Simulation summary

At the ωB97X level, GaAl2PAs2 (#156) (+2.4% biaxial strain in the (0001) plane, other dimensions held) shows a theoretical E_gap of 6.25 eV.
As measured, unstrained ZnTe (F-43m) has a band gap of 2.26 eV (bulk). At the PBEsol level, ZnTe (zinc telluride) (-1% biaxial strain in the (001) plane) shows a theoretical E_gap of 1.25 eV.
According to HSE06, AgInAt4 (#82) has a theoretical E_gap of 2.15 eV.
At the rVV10 level, Ti2S2SeTe (#156) shows a theoretical E_gap of 0.00 eV.
In experiments on unstrained SiO2 (quartz, P3121), the band gap is 9.0 eV (approximate). According to HSE06, beta-cristobalite SiO2 (#122) (+4.5% biaxial strain in the (100) plane, other dimensions held) has a theoretical E_gap of 6.99 eV.
At the TASK level, TiTeHI (#160) (on the lattice of TiSeHI) shows a theoretical E_gap of 1.12 eV.
In the lab, GeS (Pnma) shows a band gap of 1.6 eV. According to GW (G0W0 from PBE), orthorhombic GeS (Pnma) has a theoretical E_gap of 1.65 eV.
In the lab, GaSb (zincblende, F-43m) shows a band gap of 0.81 eV (4 K). At the HSEsol level, GaSb (gallium antimonide) (#205) shows a theoretical E_gap of 0.00 eV.
In the lab, unstrained La4Ti3O12 (R-3) shows a band gap of 3.95 eV (powder, diffuse reflectance onset). At the DD-RSH-CAM level, La4Ti3O12 (lanthanum titanium oxide) (#148) (+2.25% biaxial strain in the (0001) plane) shows a theoretical E_gap of 5.38 eV.
According to LDA, La2Ni2I (P-6m2) has a theoretical E_gap of 0.00 eV.
At the LDA level, marcasite-type RuN2 (+4.5% uniaxial strain along [001]) shows a theoretical E_gap of 0.00 eV.
Experimentally, TaPt (phase not stated) has a band gap of 0 eV (a metal, no gap). According to PBEsol+SOC, the Ta-Pt compound TaPt (#38) has a theoretical E_gap of 0.00 eV.
According to rMS-RPBEl, ordered Mg0.6Cd0.4 (#12) has a theoretical E_gap of 0.00 eV.
At the PBEsol level, ordered In0.4Al0.6As (#119) (at 4 GPa) shows a theoretical E_gap of 1.15 eV.
At the vdW-DF3-opt1 level, the Mg-Cd-Au-Zn compound Mg2CdAu3Zn2 (#71) shows a theoretical E_gap of 0.00 eV.
According to HISS, HfWSe2Te2 (#156) (on the lattice of VWSe2Te2) has a theoretical E_gap of 0.00 eV.
According to AM05, Sr3InO (Pm-3m) (-2% biaxial strain in the (001) plane) has a theoretical E_gap of 0.00 eV.
According to HSE06+D3, Sr2TeI2 (#164) has a theoretical E_gap of 3.56 eV.
At the r2SCAN level, WIrGe (tungsten iridium germanide) (#216) shows a theoretical E_gap of 0.00 eV.
According to DD-r2SCANH, LaYCN2O2 (#156) has a theoretical E_gap of 5.94 eV.
At the HSE06 level, YbHgSn (P63mc) (+2% biaxial strain in the (0001) plane, other dimensions held) shows a theoretical E_gap of 0.00 eV.
At the optPBE-vdW level, CaTlInBrCl3 (#8) shows a theoretical E_gap of 3.14 eV.
According to B1WC, Cd2ZnO3 (Cc) has a theoretical E_gap of 1.03 eV.
At the AM05 level, the Pt-Rh-Cu compound PtRhCu6 (#123) shows a theoretical E_gap of 0.00 eV.